DFT (r2SCAN) predicts that In$_3$ZnAg$_4$Sr$_2$ in P-4m2, tetragonal has a d$_{NN}$(Ag–In) of 2.73 Å, a d$_{NN}$(Ag–Zn) of 2.73 Å and a d$_{NN}$(Sr–In) of 3.56 Å.

hybrid DFT (HSE06) gives CeSrTlCl$_6$ in P-31c, trigonal a theoretical VBM–CBM gap of 4.83 eV.

DFT (r2SCAN) predicts that IrPtBaO$_6$ in P312, trigonal has a theoretical minimum direct energy gap of 0.58 eV and a theoretical E$_{gap}$ with SO coupling of 0.35 eV.

DFT (r2SCAN) gives K6Be4O(CO3)6 in R-3 a m$_e$* of 0.81 mₑ.

DFT (r2SCAN) gives RhCaSr$_2$O$_6$ in Fm-3m, cubic a mean Rh spin moment together with the spin it induces in its surroundings of 2.82 μB.

r²SCAN+rVV10 predicts that YbCsSe$_2$ in P6$_3$/mmc, hexagonal has a modulus of elasticity in shear of 19.8 GPa, an E of 50.6 GPa, a Poisson ratio of 0.28, a crystal density of 6.13 g/cm³, a bulk modulus of 37.4 GPa and an A^U of 0.10. As measured, it has a bulk modulus of 45.8 GPa (powder, 295 K, synchrotron XRD in a diamond anvil cell).

DFT (r2SCAN) gives KNpTiO5 in C2/c a d$_{NN}$(Ti–O) of 1.80 Å, a d$_{NN}$(Np–O) of 2.08 Å and a d$_{NN}$(K–O) of 2.63 Å.

DFT (r2SCAN) predicts that MgInGa2 in P4/mmm has an electronic DOS at the Fermi energy of 0.35 per eV per atom.

DFT (r2SCAN) predicts that Pt$_3$Rh$_2$Ru in P2$_1$/m, monoclinic has a theoretical VBM–CBM gap of 0.00 eV.

hybrid DFT (HSE06) gives AlCuBa$_2$F$_9$ in P2$_1$, monoclinic a largest absolute integrated magnetization in any Cu atomic sphere of 0.82 μB.

hybrid DFT (HSE06) gives TiKS$_2$ in R-3m, rhombohedral a theoretical VBM–CBM gap of 1.86 eV.

DFT (r2SCAN) gives Ga$_2$PdHf in P4/mmm, tetragonal a heat of formation of -0.57 eV per atom.

r²SCAN+U gives Mo$_2$NpLiO$_8$ in C2, monoclinic a volume of 13.2 Å3/atom.

DFT (r2SCAN) gives HfMnSi in P-62m an electronic DOS at the Fermi energy of 0.35 per eV per atom.

DFT (r2SCAN) gives RuO$_2$F$_2$ in P4$_1$2$_1$2, tetragonal an avg. Bader vol. (Ru) of 9.1 Å³, an avg. Bader vol. (O) of 11.8 Å³ and an avg. Bader vol. (F) of 13.4 Å³.

DFT (r2SCAN) gives Mg3NbPd12 in P4/mmm a lightness (L*) of 83, an a* (CIELAB colour) of -1, a color parameter b* of 5 and a C* of 5.

r²SCAN+U predicts that Ni$_6$OF$_{11}$ in Amm2, orthorhombic has a m$_e$* of 6.70 mₑ.

DFT (r2SCAN) gives GaAuNi$_3$La in P2/m, monoclinic a stiffness matrix element C$_{46}$ of -14.4 GPa.

r²SCAN+rVV10 shifted to the HSE06 gap predicts that C$_6$H$_{12}$O$_6$ in P-1, triclinic has a refractive index at 589 nm for light polarized at 42° to b of 1.58, an index of refraction at 589 nm for light polarized 23° from the c-axis of 1.59 and a refractive index at 589 nm for light polarized at 49° to b of 1.61.

DFT (r2SCAN) predicts that Cu$_5$Si in Cmmm, orthorhombic has a modulus of elasticity in shear of 51.0 GPa, an E of 139 GPa, a Poisson ratio of 0.36, a crystal density of 8.29 g/cm³, a bulk modulus of 165 GPa and an A^U of 4.1. When Cu5Si (cubic, P4332) is measured, the density is 7.9 g/cm³.

r²SCAN+U predicts that UAgLi$_2$Br$_8$ in P-1, triclinic has a d$_{NN}$(Li–Br) of 2.50 Å, a d$_{NN}$(Ag–Br) of 2.59 Å and a d$_{NN}$(U–Br) of 2.67 Å.

DFT (r2SCAN) predicts that Ga$_3$Zn$_2$Ag$_3$ in P-1, triclinic has a mean atoms-in-molecules (AIM) charge on Ag of -0.22 e, a mean atoms-in-molecules (AIM) charge on Zn of 0.15 e and a mean atoms-in-molecules (AIM) charge on Ga of 0.12 e.

r²SCAN+U predicts that FrNiC$_2$O$_6$ in R-3, rhombohedral has an electric field gradient (EFG) V$_{zz}$ at francium nuclei of -51.5 ×10²¹ V/m², a Fr-site field-gradient asymmetry parameter of 0.00, an electric field gradient (EFG) V$_{zz}$ at nickel nuclei of 0.09 ×10²¹ V/m², a Ni-site field-gradient asymmetry parameter of 0.01, an abs(C$_Q$) for Ni of 0.352 MHz and a maximum nickel nuclear quadrupole resonance (NQR) frequency of 0.176 MHz.

DFT (r2SCAN) gives BaGa$_2$P$_4$O$_{14}$ in P-1, triclinic a modulus of elasticity in shear of 50.6 GPa, an E of 121 GPa, a Poisson ratio of 0.19, a crystal density of 3.78 g/cm³, a bulk modulus of 62.9 GPa and an A^U of 0.30.